First-principles data

In the lab, CdAl2S4 (Fd-3m) shows a density of 3.65 g/cm³ (spinel, phase made at high pressure) and a = 10.24 Å (powder, experimental value quoted from ICSD 43025). GGA-PBE predicts that spinel cadmium thioaluminate has a density of 3.513 g/cm³, a mean distance to the nearest neighbour of 2.458 Å, a lattice constant a of 10.37 Å and a mean distance from Al to its 6 nearest neighbours of 2.450 Å. GGA-PBEsol gives KRb3Na4Te4 (space group P-43m) a density of 3.043 g/cm³, a mean distance to the nearest neighbour of 3.394 Å, a lattice constant a of 7.883 Å, a mean distance from Rb to its 4 nearest neighbours of 3.434 Å and a mean distance from K to its 4 nearest neighbours of 3.354 Å. GGA-PBE gives tin carbide (space group C2/m, monoclinic) a density of 6.398 g/cm³, a mean distance to the nearest neighbour of 1.888 Å and a mean distance from Sn to its 3 nearest neighbours of 2.236 Å. PBE+D3(BJ) gives W3MoSe8 (space group Pm, monoclinic) a density of 8.698 g/cm³, a mean distance to the nearest neighbour of 2.545 Å, a lattice constant a of 5.913 Å, a lattice constant b of 3.284 Å, a lattice constant c of 12.58 Å and a mean distance from Se to its 3 nearest neighbours of 2.569 Å. GGA-PBEsol gives Li5LaSi4 (space group P4/m, tetragonal) a density of 2.803 g/cm³, a mean distance to the nearest neighbour of 2.595 Å, a lattice constant a of 7.623 Å, a lattice constant c of 2.915 Å, a mean distance from La to its 4 nearest neighbours of 2.982 Å and a mean distance from Li to its 4 nearest neighbours of 2.730 Å. GGA-PBEsol predicts that NiIr3 (space group Pm-3m, cubic) has a density of 19.75 g/cm³, a mean distance to the nearest neighbour of 2.663 Å, a lattice constant a of 3.766 Å, a mean distance from Ir to its 12 nearest neighbours of 2.663 Å and a mean distance from Ni to its 12 nearest neighbours of 2.663 Å. GGA-PBE predicts that Fe4Mn2CoPt (space group P4/mmm, tetragonal) has a density of 9.889 g/cm³, a mean distance to the nearest neighbour of 2.483 Å, a lattice constant a of 5.849 Å, a lattice constant c of 2.882 Å, a mean distance from Co to its 8 nearest neighbours of 2.444 Å and a mean distance from Mn to its 8 nearest neighbours of 2.522 Å. GGA-PBEsol predicts that AlGa2BP4 (space group P-42m, tetragonal) has a density of 3.517 g/cm³, a mean distance to the nearest neighbour of 2.155 Å, a lattice constant a of 5.242 Å, a lattice constant c of 5.176 Å, a mean distance from Ga to its 4 nearest neighbours of 2.341 Å and a mean distance from B to its 4 nearest neighbours of 2.043 Å. GGA-PBEsol predicts that Hf3ZrMn8 (space group P3m1, trigonal) has a density of 10.86 g/cm³, a mean distance to the nearest neighbour of 2.537 Å, a lattice constant a of 4.836 Å, a lattice constant c of 8.046 Å, a mean distance from Zr to its 16 nearest neighbours of 2.886 Å and a mean distance from Hf to its 16 nearest neighbours of 2.881 Å. GGA-PBEsol gives TiW3 (space group Fm-3m, cubic) a density of 16.03 g/cm³, a mean distance to the nearest neighbour of 2.722 Å, a lattice constant a of 6.286 Å, a mean distance from W to its 8 nearest neighbours of 2.722 Å and a mean distance from Ti to its 8 nearest neighbours of 2.722 Å. GGA-PBE gives Mg3ZnSe4 (space group Pm-3m, cubic) a density of 4.591 g/cm³, a mean distance to the nearest neighbour of 2.738 Å, a lattice constant a of 5.477 Å, a mean distance from Mg to its 6 nearest neighbours of 2.738 Å and a mean distance from Zn to its 6 nearest neighbours of 2.738 Å. GGA-PBEsol predicts that In4B2As5P (space group P1, triclinic) has a density of 5.574 g/cm³, a mean distance to the nearest neighbour of 2.234 Å, a lattice constant a of 6.840 Å, a lattice constant b of 6.856 Å, a lattice constant c of 6.941 Å and a mean distance from As to its nearest neighbour of 2.129 Å. When MnTe2 (Pa-3) is measured, the density is 6.15 g/cm³ (from lattice constant). GGA-PBE gives manganese ditelluride (space group Pa-3, cubic) a density of 7.006 g/cm³. GGA-PBE gives Cu3AgIn3Sn (space group Pmm2, orthorhombic) a density of 8.167 g/cm³, a mean distance to the nearest neighbour of 2.696 Å, a lattice constant a of 3.570 Å, a lattice constant b of 4.244 Å, a lattice constant c of 10.22 Å and a mean distance from Cu to its 9 nearest neighbours of 2.804 Å. GGA-PBE gives V3MoCo4Si4 (space group P-43m, cubic) a density of 6.122 g/cm³, a mean distance to the nearest neighbour of 2.355 Å, a lattice constant a of 5.450 Å, a mean distance from V to its 4 nearest neighbours of 2.356 Å and a mean distance from Mo to its 4 nearest neighbours of 2.373 Å. GGA-PBEsol gives Ge7Sn3 (space group Imm2) a density of 5.491 g/cm³, a mean distance to the nearest neighbour of 2.519 Å, a lattice constant a of 4.200 Å, a lattice constant b of 20.95 Å, a lattice constant c of 5.943 Å and a mean distance from Sn to its 4 nearest neighbours of 2.679 Å.